Neutral antisite La on the Hf sublattice in KLaHf$_2$O$_6$ (space group I$\bar{4}$2m, #121) (simulation box of 40 atoms) was studied in LDA (remark: doubtful: the moment doesn't fit the electron count, so bands are partly filled on this k-mesh), where its total spin magnetic moment of the cell equals 0.847 μB and its maximum local spin moment equals 0.071 μB. Within GGA-PBE, the (11-20) surface of Co3Ge2 (space group P-6m2) (7.9 Å film) is found to have a density of states within about 0.2 eV of the Fermi energy of 1.070 states/eV per atom, a degree of spin polarisation around E$_F$ of -42.46 % and a maximum local spin moment of 1.112 μB. Within GGA-PBEsol, a neutral monovacancy in elemental silicon (simulation box of 32 atoms) (remark: doubtful: the moment doesn't fit the electron count, so bands are partly filled on this k-mesh) is found to have a total spin magnetic moment of the cell of 0.667 μB and a maximum local spin moment of 0.038 μB. When MgSiN2 (wurtzite-type superstructure, orthorhombic, Pna21) is measured, the band gap is 5.6 eV (powder, X-ray absorption and emission spectroscopy). magnesium silicon nitride (space group R3m, #160) was studied in r²SCAN, where its calculated band gap equals 2.1 eV. Within r²SCAN, an Ir substitutional on Pt in orthorhombic platinum monosilicide (1 in every 16 substituted) (remark: doubtful: it includes the strain energy of another functional's geometry) is found to have a substitution energy E$_{sub}$ of -0.4 eV. Neutral antisite Zr on the Hf sublattice in Hf$_3$ZrNb$_4$N$_8$ (space group P$\bar{6}$m2, #187) (supercell size: 32 atoms, reference: pure elements) was studied in GGA-PBEsol, where its defect formation energy equals -0.1 eV. Within GGA-PBEsol, InAlPSb (space group R3m, #160) is found to have an atomic volume of 27 A^3/atom. Sc$_2$S$_2$Se(1 0 0) surface (space group I$\bar{4}$m2, #119) (film thickness 9.4 Å) was studied in r²SCAN, where its electron affinity equals 5.4 eV. Within PET-OMat-S (machine-learned potential), WMoGe$_2$Si$_2$ (space group C2/m, #12) is found to have a B$_0$ of 182 GPa. Within r²SCAN, a (100)-oriented film of MgFeF$_4$ (~10 Å thick ({110} of the parent tetragonal lattice), outermost F replaced by H) is found to have a VBM depth below vacuum of 4.7 eV. Within PBEsol+U, Na3LiCu4O4 (space group Imm2) (remark: doubtful: it includes the strain energy of another functional's geometry) is found to have an energy relative to the composition-weighted average of LiCuO and NaCuO in their I4/mmm forms of 32.71 meV per atom. TaNbC(11$\bar{2}$0) surface (space group P3m1, #156) (film thickness 7.8 Å) was studied in GGA-PBEsol, where its work function equals 3.6 eV.